DFT-PBEsol predicts that fluorite calcium fluoride (biaxial ε∥ = -1%, (001) plane) (remark: without LO-TO splitting) has a top zone-centre optical mode of 332 cm^-1. Measurements on unstrained CaF2 (fluorite, Fm-3m) find a highest zone-centre phonon of 320 cm⁻¹ (Raman spectroscopy).

PET-OMAD-S (machine-learned potential) predicts that tetragonal MoGeSi (I4mm, tetragonal) (remark: without LO-TO splitting) has a top zone-centre optical mode of 346 cm^-1.

PET-OMAD-S (machine-learned potential) gives GaBPSb (P3m1) (remark: without LO-TO splitting) a top zone-centre optical mode of 662 cm^-1.

DFT-PBEsol gives AlB2-type NbB2 (P6/mmm) (-2% uniaxial strain along [11-20]) (remark: without LO-TO splitting) a top zone-centre optical mode of 858 cm^-1.

PET-OMat-S (machine-learned potential) predicts that Mg2SnSSe2 (I4mm) (remark: without LO-TO splitting) has a top zone-centre optical mode of 256 cm^-1.

MACE-MPA-0 (machine-learned potential) predicts that cubic TiLi2Al (Fm-3m, cubic) (remark: without LO-TO splitting) has a top zone-centre optical mode of 435 cm^-1.

MACE-MPA-0 (machine-learned potential) gives tetragonal RuRhAl2 (P4/mmm, tetragonal) (remark: without LO-TO splitting) a top zone-centre optical mode of 327 cm^-1.

DFT (LDA) gives 2H-tin(IV) sulfide (P-3m1, trigonal) (biaxial ε∥ = -0.5%, (0001) plane) (remark: without LO-TO splitting) a top zone-centre optical mode of 341 cm^-1. Experimentally, unstrained SnS2 (P-3m1) has a highest zone-centre phonon of 339 cm⁻¹ (single crystal, room-temperature far-infrared reflectivity).

DFT-PBEsol predicts that geikielite (MgTiO3) (R-3) (at 5 GPa) (remark: without LO-TO splitting) has a top zone-centre optical mode of 721 cm^-1. Experimentally, MgTiO3 (R-3) at ambient pressure has a highest zone-centre phonon of 714 cm⁻¹ (powder, 293 K, Raman spectroscopy).

DFT (r2SCAN) gives MoTaW2 (P4/mmm) (remark: without LO-TO splitting) a top zone-centre optical mode of 234 cm^-1.

PET-OMAD-S (machine-learned potential) predicts that chalcopyrite ZGP (I-42d, tetragonal) (remark: without LO-TO splitting) has a top zone-centre optical mode of 385 cm^-1. Experimentally, ZnGeP2 (I-42d) has a highest zone-centre phonon of 399 cm⁻¹ (optical phonon spectroscopy).

PET-OMat-S (machine-learned potential) gives hexagonal TiC2 (titanium dicarbide) (P6/mmm, hexagonal) (remark: doubtful: it relaxed to a cell whose proportions differ from the given one's by over 8%; without LO-TO splitting) a top zone-centre optical mode of 1245 cm^-1.